First-principles data

[rigid-ion Morse (force field)] cubic perovskite calcium metastannate, under 2.5 GPa: average volume per atom = 13 Å^3/atom [experiment: CaSnO3 (Pm-3m) at ambient pressure: volume = 10.97 Å³/atom (diffraction)]
[HSE06 hybrid DFT] Li2SnMoO6 (space group R3): theoretical VBM–CBM gap = 3.5 eV
[MACE-MPA-0 (machine-learned potential)] La4Se3S2O2 (space group Amm2, No. 38), under 1 GPa: average volume per atom = 24 Å^3/atom
[DFT (PBE)] InGaS2 (space group P4/mmm): ρ = 4.945 g/cc, mean nearest-neighbour distance = 2.742 angstrom, length of lattice vector a = 3.902 angstrom, cell parameter along the c axis = 5.484 angstrom, mean bond length between the S site and its 6 nearest neighbours = 2.753 angstrom
[PET-OMAD-S (machine-learned potential)] Ga2Al3P4As (space group R3m, No. 160): formation energy from the elements = -0.5 eV per atom
[PET-OMat-S+D3(BJ) (machine-learned potential)] TaNb2BiO10 (space group P-4, No. 81): elastic modulus C44 = 26.07 GPa
[PBE+D3(BJ)] TaMoS2Se2 (space group P3m1, No. 156): average volume per atom = 19 Å^3/atom
[GW (G₀W₀@PBE)] Ga3P2As (space group P3m1): theoretical VBM–CBM gap = 1.8 eV
[DFT (PBEsol)] Zr3NbC4 (space group R-3m, No. 166), (0001) plane strained biaxially by +2%, remaining dimensions unchanged: density of states within about 0.2 eV of the Fermi energy = 0.278 states/eV per atom, total energy per atom referenced to zero strain = 17.91 meV/atom, average in-plane stress (tensile positive) = 11.40 GPa
[SevenNet-0+D3(BJ) (machine-learned potential)] K3NaTe2O8 (space group P-3m1, No. 164): lowest ω_opt(Γ) (< 0 if imaginary) = -40.01 cm-1
[SevenNet-0 (machine-learned potential)] rhombohedral barium metatitanate, +3% strain along [0001], no Poisson relaxation: total energy per atom referenced to zero strain = 6.204 meV/atom, σ (uniaxial, tension positive) = 4.678 GPa
[DFT (PBE)] AuCu3O2 (space group R-3m, No. 166): lowest ω_opt(Γ) (< 0 if imaginary) = 65.72 cm-1
[r2SCAN meta-GGA] WSeTe, free-standing 2D crystal, biaxial in-plane strain ε = +4.8%: lowest ω_opt(Γ) (< 0 if imaginary) = 134.9 cm-1
[DFT (PBE)] La2MnSn4 (space group Cmmm, No. 65): maximum local spin moment = 3.880 μB
[WC] lithiophilite (lithium manganese(II) phosphate) (remark: not the ground state): maximum local spin moment = 4.108 μB [experiment: ordered moment = 4.29 μB (olivine, for Mn)]
[DFT (PBEsol)] GeSe2 (space group Pa-3): density of states within about 0.4 eV of the Fermi energy = 0.164 states/eV per atom
[PET-OMat-S (machine-learned potential)] WHfSe4 (space group Pmn21, No. 31) (remark: doubtful: it includes the strain energy of another functional's geometry): formation energy from the elements = -0.7 eV per atom
[DFT (PBE)] LuPtSn (space group P-62m), +3% biaxial strain in the (0001) plane, other dimensions held: theoretical VBM–CBM gap = 0.0 eV
[PET-MAD-S 1.6 (machine-learned potential)] alpha-NaS (space group P-62m), -1% uniaxial strain along [1-100]: total energy per atom referenced to zero strain = 0.256 meV/atom, σ (uniaxial, tension positive) = -0.398 GPa
[DFT (PBEsol)] CdNiCl4, free-standing 2D crystal: ionization potential (IP) = 6.8 eV
[r2SCAN meta-GGA] IrNi3Si4 (space group Cc): theoretical VBM–CBM gap = 0.0 eV
[DFT (PBE)] TaWS4, free-standing 2D crystal, biaxial in-plane strain ε = +1.5%: mean nearest-neighbour distance = 2.447 angstrom, distance between the outermost atomic planes = 3.106 angstrom, d_min(Ta–first shell) = 2.470 angstrom, longest Ta–neighbour distance in the first coordination sphere = 2.495 angstrom
[PET-OMAD-S (machine-learned potential)] In4GaBP6 (space group Cm, No. 8): compression modulus = 74 GPa
[DFT (PBEsol)] indium orthophosphate (InPO4) (space group P3121, No. 152), lattice parameters set to InAsO4 values: theoretical direct band gap = 3.238 eV